DFT results

VMoC (No. 156), -1% (11-20) biaxial strain by SevenNet-l3i5 (machine-learned potential) -> V/N 12 Å^3/atom
GeSSe, sheet, on the lattice of SnSSe by DFT (LDA) -> ionization potential (IP) 6.5 eV
Ag₂Al₃ (No. 164), -4.5% axial strain along [0001] at fixed cross-section by PET-OMat-S (machine-learned potential) -> strain energy E_s 17.26 meV atom⁻¹, σ_uniaxial (tensile > 0) -7.283 GPa
SrPbZr₂O₆ (No. 121) by DFT (PBE) (remark: doubtful) -> electron effective mass m* 0.50 m₀
ZrWO₅ (No. 107) by r²SCAN+rVV10 -> electron effective mass m* 0.47 m₀
L10 NiZn by DFT (PBE) -> V/N 12 Å^3/atom [expt.: volume 12.19 Å³/atom (diffraction)]
Cd₄Zn₂S₃Se₃ (No. 156), +3% [11-20]/[0001] shear strain by PBE+D3 -> calculated VBM–CBM gap 0.7 eV
AuBr (No. 138) by PBE+D3(BJ) (remark: doubtful) -> average nearest-neighbor distance 2.505 angstrom, unit-cell parameter c 12.45 angstrom, min. NN distance for Au 2.505 angstrom [expt.: a = 4.296, c = 12.146 Å (diffraction)]
CrTiSiN (No. 160), -1% (0001) biaxial strain by DFT (PBEsol) -> magnetic moment per atom 0.1 μ_B/atom
MnSe (P63/mmc) by DFT (r2SCAN) (remark: not the ground state; doubtful: it includes the strain energy of another functional's geometry) -> formation energy from the elements -0.7 eV per atom [expt.: MnSe (Fm-3m): formation enthalpy -154.9 kJ/mol]
rhombohedral GeTe, -1.6% (0001) biaxial strain by DFT (PBEsol) -> V/N 26 Å^3/atom [expt.: unstrained GeTe (Fm-3m): volume 27.16 Å³/atom (diffraction)]
AuTlO2 (P63/mmc) by DFT (PBEsol) (remark: doubtful: it includes the strain energy of another functional's geometry) -> formation energy from the elements -0.4 eV per atom
ordered CsCl₀.₂₅Br₀.₇₅ (No. 65) by DFT (PBE) -> calculated direct gap E_g,dir 4.362 eV
BiSbSTe2 (R3m) by revTPSS (remark: doubtful: it includes the strain energy of another functional's geometry) -> formation energy from the elements 0.0 eV per atom
Ca₂LaFeO₆ (No. 148), -2.4% (0001) biaxial strain by DFT (PBE) -> strain perpendicular to the (0001) plane 1.785 %
orthorhombic perovskite BaTiO₃, uniaxially strained by +3% along [010] by DFT (r2SCAN) -> V/N 13 Å^3/atom [expt.: unstrained BaTiO3 (Amm2): volume 12.85 Å³/atom (diffraction)]
Pt3PdSi2 (Amm2) by DFT (PBEsol) -> formation energy from the elements -0.7 eV per atom
HfMoN₂ (No. 187), -1.5% (0001) biaxial strain by DFT (PBE) -> lattice parameter a 3.584 angstrom, unit-cell parameter c 4.478 angstrom, mass density 10.08 g cm⁻³, average nearest-neighbor distance 2.069 angstrom, distance from nitrogen to the closest atom in its first coordination shell 2.069 angstrom, maximum distance from N to its first-shell neighbors 2.239 angstrom
BaSrZr₂O₆ (No. 225) by DFT (PBEsol) -> energy relative to the Amm2 ordering 3.164 meV atom⁻¹
Ga₂AlAs₃ (No. 44), +3% (001) biaxial strain by PET-OMat-S (machine-learned potential) -> strain energy E_s 13.10 meV atom⁻¹, average in-plane stress (σ_xx + σ_yy)/2 (tensile > 0) 2.850 GPa
Li₂SrSiO₄ (No. 152), +2.25% [11-20]/[1-100] shear strain by HSE06@PBE -> calculated VBM–CBM gap 6.5 eV
Cs₃BrI₂ (No. 123), +1.5% (001) biaxial strain by MACE-MPA-0 (machine-learned potential) -> softest optical mode frequency at q = 0 (negative if unstable) 17.30 cm-1
Li₂TaNbO₆ (No. 146) by DFT (LDA) -> lattice parameter a 5.078 angstrom, unit-cell parameter c 13.69 angstrom, mass density 6.253 g cm⁻³, average nearest-neighbor distance 1.921 angstrom
CdGeNAs (No. 156), pressurized to 1 GPa by DFT (PBE) -> volume strain ε_V -1.402 %